Computed values

[HSE06] LaTaN2O (Ima2, orthorhombic): computed Eg (direct) = 2.269 eV [expt.: LaTaN2O (alloy, Imma): band gap = 2.0 eV (optical measurement)]
[r2SCAN] MgYSiGe2 (P3m1, trigonal), on the lattice of MgYGaGe2: mean distance to the closest neighbouring atom = 2.661 Å, average of the 4 shortest interatomic distances from the Si site = 2.602 Å